Simulation summary

Q: What does r²SCAN give for silver tantalate (space group C2/m, No. 12) ((010) plane strained biaxially by +1.6%)?
A: The lowest zone-center optical phonon frequency (negative if imaginary) is 36.27 cm⁻¹, the ⟨ε∞⟩ is 4.664 and the static refractive index n(0) averaged over directions is 2.160.

Q: What does r²SCAN give for beta-nickel monoaluminide?
A: The mean atomic volume is 11.7 Å³ per atom.
Experiment gives it a volume of 11.96 Å³/atom (diffraction).

Task: estimate the SevenNet-l3i5 (machine-learned potential) result for BaCaGe4Se10 (space group P1, No. 1).
Answer: mean atomic volume 28.9 Å³ per atom

Task: estimate the r²SCAN result for silicon(IV) oxide (space group Ibam, No. 72).
Answer: a-axis length 4.849 Å, lattice constant b 10.77 Å, c-axis lattice parameter 8.929 Å, ρ_calc 2.568 g/cm3, average nearest-neighbour interatomic distance 1.609 Å and minimum first-shell distance around O 1.607 Å
In the lab, SiO2 (amorphous, fused quartz glass) shows a density of 2.2 g/cm³ (293 K).

Q: What does PET-MAD-S 1.6 (machine-learned potential) give for Sr2CdSe2F2 (space group P-4m2, No. 115)?
A: The mean atomic volume is 22.4 Å³ per atom.

Q: What does HSE give for CuIr3 (space group Cmmm) (+2.4% uniaxial strain along [100])?
A: The calculated Eg is 0.00 eV.

Q: What does GGA-PBEsol give for SrPbO2 (strontium lead oxide) (space group Pmmn, No. 59) (remark: doubtful)?
A: The me* is 0.91 m₀.

Q: What does HSE give for Hf2N2S (space group I4/mmm)?
A: The incompressibility is 137 GPa.

Q: What does GGA-PBEsol give for ordered GaAs0.5Sb0.5 (space group P3m1, No. 156) (under 6 GPa pressure)?
A: The lowest zone-center optical phonon frequency (negative if imaginary) is 27.00 cm⁻¹.

Q: What does r²SCAN give for ordered In0.75Al0.25N (space group Pm, No. 6)?
A: The ρ_calc is 6.268 g/cm3, the average nearest-neighbour interatomic distance is 2.021 Å, the a-axis length is 5.553 Å, the lattice constant b is 3.417 Å, the c-axis lattice parameter is 5.969 Å and the β angle of the conventional unit cell is 90.23 deg.

Task: estimate the r²SCAN result for Na2InI3 (sodium indium iodide) (space group Immm, No. 71).
Answer: a-axis length 4.646 Å, lattice constant b 6.733 Å, c-axis lattice parameter 14.24 Å, ρ_calc 4.038 g/cm3, average nearest-neighbour interatomic distance 3.245 Å and mean In–neighbor distance (6 nearest neighbors) 3.431 Å

Q: What does HSE give for stannite-type CZGeS (+2.4% strain applied along the [001] axis)?
A: The calculated Eg is 1.70 eV.
In the lab, unstrained Cu2ZnGeS4 (stannite, I-42m) shows a band gap of 2.25 eV (300 K, direct).

Task: estimate the GGA-PBEsol result for Mg2Hg2SeS3 (space group Pm, No. 6) (remark: doubtful).
Answer: ⟨ε∞⟩ 6.773 and static refractive index n(0) averaged over directions 2.603

Q: What does r²SCAN give for WMo7 (space group I4/mmm)?
A: The density of electronic states g(E) within roughly 0.2 eV on either side of the Fermi level is 0.522 states/eV per atom.

Q: What does r²SCAN give for intermetallic PdNiIn2 (space group Fm-3m, No. 225) (remark: without LO-TO splitting)?
A: The highest-frequency Γ mode without LO–TO splitting is 156 cm⁻¹.

Q: What does GGA-PBEsol give for InGaPSb (space group P21/m, No. 11)?
A: The Ga-site bond length averaged over the 4 nearest neighbours is 2.473 Å.